r2SCAN predicts that Na2In2GeSe6 [Cc] has a formation energy per atom of -0.85 eV per atom.

BEEF-vdW gives zinc hexathiohypodiphosphate (Zn2P2S6) [#12] a calculated smallest direct gap of 2.42 eV.

HSE06 predicts that gadolinium scandium oxide (GdScO3) [#62] has an optical dielectric constant of 4.20.

vdW-DF3-opt2 predicts that fcc calcium metal [#225] has a V/N of 40.2 Å³ per atom. When it is measured, the volume is 43.34 Å³/atom (diffraction).

r2SCAN gives NiAs-type nickel monosulfide a cohesive energy per atom of 4.29 eV per atom. In the lab, NiS (millerite, R3m) shows a cohesive energy of 4.12 eV per atom.

PBEsol gives sphalerite zinc(II) selenide a formation energy per atom of -0.67 eV per atom. In experiments on ZnSe (F-43m), the formation enthalpy is -38 kcal/mol, or -0.824 eV/atom (298 K).

HSEsol gives copper(II) aluminate spinel a calculated band-gap energy of 2.69 eV.

vdW-DF-cx gives L12 Zr3Al a C33 of 156 GPa, a C44 of 79.4 GPa and a C66 of 79.4 GPa.

LDA gives cubic Laves phase GdFe2 a formation energy per atom of -0.03 eV per atom. Experiment gives it a formation enthalpy of -34.79 kJ/mol (298 K, solution calorimetry in molten Al).

PBEsol gives LBO (LiB3O5) [Pna21] a V/N of 8.9 Å³ per atom. In the lab, it shows a volume of 8.97 Å³/atom (248 K, diffraction).

vdW-DF-cx predicts that V2GeC [#194] has a total magnetic moment per atom of 0.00 Bohr magnetons per atom.

revTPSS gives chromium carbonyl (CrC6O6) [#62] (remark: it relaxed far from the starting structure) a calculated smallest direct gap of 3.95 eV.

revTPSS gives CeCo3B2 [#191] a total magnetic moment per atom of 0.00 Bohr magnetons per atom.

PBE+D3 predicts that BaCuB2O5 [#5] has a V/N of 13.2 Å³ per atom. In the lab, it shows a volume of 13.04 Å³/atom (diffraction).

PBE+U predicts that HoMnO3 [P63cm] has a unit cell dimension a of 6.200 Å and a lattice constant c of 11.494 Å. Experiment gives it a = 6.141, c = 11.434 Å (X-ray diffraction).

r2SCAN+rVV10, corrected for spin-orbit coupling predicts that CABB (Cs2AgBiBr6) [#225] has a calculated band-gap energy of 1.32 eV. Experimentally, it has a band gap of 2.02 eV.